Relaxed structures from a DFT study of C on Be's site in BeO (P63mc)

They can include metastable forms and reference structures, such as a clean host or a free molecule. Learned potentials proposed many of the starting structures, and made any amorphous part.

A periodic cell (Be51CO52, charge -1, atomic moments summing to 0.7 μB), relaxed in r2SCAN with forces of up to 0.28 eV/Å left:
104
Lattice="6.7271 6.991 0 -2.6908 9.3213 0 4.0363 2.3303 8.741" pbc="T T T"
Be -1.379 8.449 0.045
Be 3.988 13.225 -0.001
Be 1.204 3.388 0.065
Be 0.019 10.907 0.062
C 0.687 1.73 0.331
O 4.026 3.866 1.649
O -0.003 6.196 1.641
O 2.699 6.213 1.645
O 5.377 6.188 1.646
O 4.058 8.546 1.64
O 5.402 10.854 1.634
O 1.349 3.857 1.685
O 6.852 8.43 1.654
O -1.327 8.495 1.684
O 1.351 8.533 1.654
O 0.064 10.842 1.716
O 2.71 10.867 1.654
O 4.024 13.193 1.661
Be 1.348 5.418 2.133
Be 5.371 7.723 2.122
Be 2.698 3.099 2.215
Be 4.027 5.422 2.169
Be 0.024 7.725 2.188
Be 2.705 7.761 2.16
Be 1.394 10.075 2.207
Be 4.057 10.09 2.169
Be 6.74 10.122 2.203
Be 2.683 12.42 2.186
Be 5.385 12.416 2.169
Be 4.028 14.736 2.193
Be -1.239 10.013 2.27
O 1.332 5.428 3.803
O 4.032 5.438 3.821
O 0.008 7.754 3.837
O 2.695 7.776 3.806
O 5.398 7.775 3.784
O 4.038 10.1 3.832
O 6.719 10.083 3.827
O 2.681 12.425 3.842
O 5.372 12.42 3.832
O 4.041 14.744 3.833
O 2.692 3.103 3.854
O 8.093 7.747 3.863
O 1.364 10.09 3.852
Be 2.667 6.222 4.328
Be 5.388 6.224 4.348
Be 1.342 3.887 4.37
Be 4.028 3.895 4.39
Be 1.351 8.537 4.376
Be 4.039 8.54 4.358
Be 6.729 8.536 4.379
Be 0.016 10.875 4.398
Be 2.694 10.875 4.384
Be 5.374 10.87 4.376
Be 4.024 13.195 4.378
Be 6.724 13.191 4.364
Be 5.387 15.514 4.387
O 2.624 6.249 5.932
O 4.023 3.914 6.034
O 5.405 6.241 5.955
O 9.415 8.544 6.015
O 1.322 8.556 6.013
O 4.016 8.552 5.999
O 6.733 8.561 6.002
O 2.673 10.892 6.039
O 5.362 10.88 6.019
O 8.052 10.896 5.997
O 4.002 13.198 6.034
O 6.695 13.208 6.012
O 5.375 15.532 6.013
Be 4 5.532 6.507
Be 8.061 12.442 6.537
Be 4.015 14.776 6.549
Be 2.672 3.127 6.61
Be 2.672 7.776 6.557
Be 5.374 7.774 6.598
Be 8.062 7.776 6.559
Be 1.322 10.103 6.567
Be 4.023 10.095 6.565
Be 6.723 10.109 6.562
Be 2.633 12.448 6.555
Be 5.358 12.432 6.566
Be 6.71 14.76 6.557
O 3.95 5.894 7.967
O 6.748 5.414 8.174
O 8.047 7.747 8.196
O 2.611 7.869 8.203
O 5.399 7.929 8.166
O 9.264 10.023 8.155
O 4.008 10.122 8.208
O 6.707 10.146 8.199
O 5.371 12.432 8.215
O 8.053 12.46 8.183
O 6.699 14.762 8.206
O 8.033 17.09 8.214
O 2.675 12.326 8.306
Be 4.05 8.526 8.703
Be 6.704 8.563 8.711
Be 9.378 8.578 8.708
Be 5.371 10.876 8.734
Be 8.097 10.883 8.702
Be 6.724 13.207 8.73
Be 9.402 13.274 8.677
Be 5.342 15.545 8.723

A periodic cell (Be51CO52, charge +1, atomic moments summing to 0.8 μB), relaxed in r2SCAN with forces of up to 0.15 eV/Å left:
104
Lattice="6.7271 6.991 0 -2.6908 9.3213 0 4.0363 2.3303 8.741" pbc="T T T"
Be 1.396 3.889 0.04
Be -0.003 6.206 0.016
Be 2.695 6.219 0.012
Be 5.417 6.168 0.039
Be -1.368 8.494 0.044
Be 1.338 8.547 0.017
Be 4 8.591 0.044
Be 0.023 10.925 0.04
Be 2.67 10.881 0.013
Be 5.325 10.868 0.044
Be 1.363 13.22 0.01
Be 4.039 13.185 0.013
O 1.33 3.878 1.65
O -0.016 10.872 1.65
O 4.032 3.886 1.653
O -0.004 6.217 1.655
O 2.686 6.214 1.652
O 5.389 6.229 1.651
O 1.344 8.544 1.657
O 4.048 8.54 1.653
O -1.347 8.559 1.653
O 2.688 10.87 1.653
O 5.386 10.864 1.655
O 4.042 13.206 1.653
O 6.727 8.546 1.953
Be 2.677 3.103 2.192
Be 1.339 5.439 2.192
Be 4.036 5.447 2.18
Be 0 7.769 2.2
Be 2.691 7.767 2.194
Be 1.341 10.094 2.193
Be 4.04 10.093 2.206
Be 2.695 12.426 2.18
Be 5.385 12.426 2.198
Be 4.04 14.766 2.2
Be 5.4 7.781 2.252
Be -1.366 10.108 2.253
Be 6.723 10.078 2.252
O 2.682 3.102 3.831
O 1.347 5.441 3.84
O 4.035 5.441 3.825
O 0 7.763 3.848
O 2.686 7.771 3.841
O 1.348 10.097 3.839
O 4.039 10.096 3.848
O 2.697 12.423 3.825
O 5.379 12.431 3.844
O 4.036 14.763 3.843
O 8.1 7.749 3.9
O 5.351 7.754 3.901
O 6.723 10.133 3.901
Be 4.035 3.882 4.301
Be 1.338 3.894 4.374
Be 2.686 6.222 4.354
Be 5.381 6.215 4.374
Be 1.343 8.542 4.375
Be 4.027 8.543 4.395
Be 6.726 8.546 4.364
Be 0.005 10.865 4.374
Be 2.693 10.865 4.356
Be 5.379 10.882 4.396
Be 4.042 13.211 4.355
Be 6.725 13.204 4.375
Be 5.388 15.531 4.394
O 4.036 3.884 5.941
O 2.691 6.21 6.021
O 5.376 6.205 6.035
O 1.346 8.541 6.034
O 4.029 8.549 6.047
O 6.727 8.544 6.043
O 9.429 8.552 6.034
O 2.689 10.881 6.022
O 5.375 10.88 6.049
O 8.083 10.878 6.034
O 4.031 13.207 6.021
O 6.724 13.203 6.034
O 5.379 15.532 6.046
Be 2.703 3.113 6.433
Be 4.033 5.424 6.426
Be 2.682 12.436 6.424
Be 1.349 10.089 6.55
Be 2.692 7.764 6.558
Be 5.381 7.77 6.556
Be 8.073 7.773 6.554
Be 4.034 10.101 6.563
Be 6.727 10.096 6.554
Be 5.376 12.43 6.559
Be 8.066 12.431 6.552
Be 4.039 14.762 6.556
Be 6.726 14.757 6.563
O 4.031 5.251 8.15
O 2.533 12.52 8.148
O 6.728 5.446 8.219
O 2.704 7.727 8.216
O 5.372 7.743 8.219
O 8.098 7.801 8.217
O 4.017 10.117 8.22
O 6.751 10.106 8.217
O 9.58 10.186 8.152
O 5.339 12.433 8.217
O 8.063 12.426 8.216
O 6.729 14.756 8.217
O 8.083 17.082 8.213
C 4.037 3.882 8.5
